Computed values

Calculations on BaCO3 (space group Pmmn) with DFT (r2SCAN) yield a density of 4.93 g/cm³, an energy above competing phases of 47 meV/atom and a cohesive energy of 6.04 eV/atom. In experiments on BaCO3 (Pnma), the density is 4.308 g/cm³.
With DFT (r2SCAN), we obtain for Ga2N (space group C2221) an energy above competing phases of 35 meV/atom and a states at Fermi level of 0.10 per eV per atom.
Calculations on Hf2GeN4 (space group P4122) with DFT (r2SCAN) yield a formation energy of -1.11 eV/atom.
With DFT (r2SCAN), we obtain for V2O5 (space group C2/m) a density of 3.30 g/cm³, an energy above competing phases of 48 meV/atom and a cohesive energy of 5.77 eV/atom. Experiment gives V2O5 (Pmmn) a cohesive energy of 5.68 eV per atom (atomization enthalpy at 298 K, from measured heats, thermochemical cycle). Experiment gives V2O5 (rhombic, Pmmn) a density of 3.357 g/cm³ (291 K).
Calculations on Ti4Mn4N (space group R-3m) (temperature: 300) with Boltzmann equation in PET-OMat, on a structure that the potential relaxed and DFT didn't (remark: without scattering by electrons or spins; metallic, and in good metals electrons carry most of the heat; the lattice part leaves out scattering by electrons, so may be too high) yield a mean lattice thermal conductivity at 300 K by the Boltzmann equation in a learned potential of 17.18 W/(m K), a lattice thermal conductivity in its best direction at 300 K by the Boltzmann equation in a learned potential of 19.03 W/(m K), a lattice thermal conductivity in its worst direction at 300 K by the Boltzmann equation in a learned potential of 16.26 W/(m K), a ratio of the best direction's lattice thermal conductivity to the worst's at 300 K by the Boltzmann equation in a learned potential of 1.17, a mean lattice thermal conductivity with one isotope of each element at 300 K by the Boltzmann equation in a learned potential of 17.82 W/(m K) and a lattice thermal conductivity along a at 300 K by the Boltzmann equation in a learned potential of 16.26 W/(m K).
With DFT (r2SCAN), we obtain for CaTiSi2Se6 (space group R3) a formation energy of -1.04 eV/atom.
Calculations on Ho3Hf5Os8 (space group Pm-3m) with DFT (r2SCAN) yield a volume of 17.7 Å³/atom.
Calculations on CoBe2Si (space group I-4m2) with DFT (r2SCAN) yield a volume of 9.3 Å³/atom.
With hybrid DFT (HSE06), we obtain for TaWO4 (space group I41md) a calculated band gap of 0.00 eV.
Calculations on Ge3MoO6 (space group P-1) with r²SCAN+U+rVV10 yield a largest atomic moment of 1.06 μB, a magnetisation of 0.00 T and a lead of parallel spins over the best other order of -49 meV per magnetic atom.
Calculations on ScNbV4In2 (space group P4/mmm) with DFT (r2SCAN) yield a density of 6.64 g/cm³, an energy above competing phases of 134 meV/atom, a cohesive energy of 4.32 eV/atom and a states at Fermi level of 1.84 per eV per atom.
Calculations on Li5AlSe4 (space group P-42m) with hybrid DFT (HSE06) yield a calculated least direct gap of 3.30 eV and a calculated band gap with spin-orbit coupling of 3.15 eV. Experiment gives Li5AlSe4 (monoclinic Li5GaS4-type, P21/m) a band gap of 3.65 eV (powder, diffuse reflectance spectroscopy).
With r²SCAN+DMFT at 600 K with a fixed double counting, paramagnetic, we obtain for Mn2FeNiB4 (space group Pmma) (double counting: fixed, bands: r2scan, kelvin: 600) a paramagnet's gap by DMFT of 0.0 eV, a paramagnet's largest lasting local moment along one axis by DMFT of 1.15 μB and a largest instantaneous local moment along one axis by DMFT of 2.19 μB.
Calculations on Ru3Se5F2 (space group P21) with r²SCAN+rVV10 yield a lead of parallel spins over the best other order of -9 meV per magnetic atom.
Calculations on Au5SbS4 (space group Cc) with r²SCAN+rVV10 yield a magnetic moment of 0.00 μB/atom.
With DFT (r2SCAN), we obtain for SrIn2GeO6 (space group P21/c) a calculated band gap of 2.47 eV.